Calculated properties

Formula & Space group & System & Functional & Calculated min. direct gap [eV] & expt. \\
\hline
hexagonal SiO2 & P6522 & - & HSE06 & 7.504 & SiO2 (P42/mnm): optical gap 8.75 eV (single crystal, 290 K, optical absorption threshold) \\
tetragonal YNbO4 & P-4m2 & - & HSEsol & 3.407 & YNbO4 (monoclinic fergusonite, C2/c): band gap 4.56 eV (powder, 300 K, diffuse reflectance) \\
monoclinic HfPtS4 & P2/m & - & r2SCAN+rVV10 & 1.127 & - \\
Sn3SiO8 & Cmmm & +1% uniaxial strain along [001] & PW91 & 0.350 & - \\
trigonal Sc2AlN3 & P-3m1 & - & GW (G₀W₀@PBEsol) & 3.014 & - \\
2H-MoTe2 & P63/mmc & ε_biax = +2% in the (0001) plane & GW (G₀W₀@PBE) & 1.151 & unstrained MoTe2 (P63/mmc): smallest direct gap 1.06 eV (spectroscopic ellipsometry) \\
tetragonal ScInN2 & P4/mmm & - & HSE06 & 2.088 & - \\
cubic PbTiO3 & Pm-3m & started as Pmmm & HSEsol & 2.665 & - \\
hexagonal KSrCO3F & P-6m2 & +1.5% [0001] uniaxial strain & LDA & 4.152 & unstrained KSrCO3F (P-6m2): optical gap 6.36 eV (single crystal, UV transmission cut-off wavelength) \\
WMoS4 & P-6m2 & +1.2% uniaxial strain along [11-20] & r2SCAN+rVV10 & 1.615 & unstrained WMoS4 (alloy, P63/mmc): smallest direct gap 1.92 eV (80 K, reflectance) \\
GeS & - & sheet, +1% biaxial strain in its plane & HSEsol & 2.696 & - \\
monoclinic Ce3ZrO8 & C2/c & (010) in-plane biaxial strain of +3.6%, no out-of-plane cell relaxation & r2SCAN0 & 4.294 & - \\